NbSe2Br2 (C2/m): calculated and measured properties

Volume
- expt.: 25.58 Å³/atom (293 K, diffraction)
- calculated, optB86b-vdW: 25.63 Å³/atom
- calculated, HSE06+D3: 26.11 Å³/atom
- calculated, r2SCAN+D3(BJ)-ATM: 26.04 Å³/atom
- calculated, r2SCAN: 27.43 Å³/atom
- calculated, rev-vdW-DF2: 25.66 Å³/atom
- calculated, r2SCAN+rVV10: 25.74 Å³/atom
- calculated, vdW-DF-cx: 25.25 Å³/atom
- calculated, SevenNet-l3i5+D3(BJ) (machine-learned potential): 25.59 Å³/atom
- calculated, r2SCAN+D3(BJ)-ATM+SOC: 26.04 Å³/atom
- calculated, rVV10: 26.29 Å³/atom
- calculated, PET-OMAD-S+D3(BJ) (machine-learned potential): 22.91 Å³/atom
- calculated, PBE+D3(BJ): 25.13 Å³/atom
- calculated, r2SCAN+D4: 26.23 Å³/atom
- calculated, LDA: 23.96 Å³/atom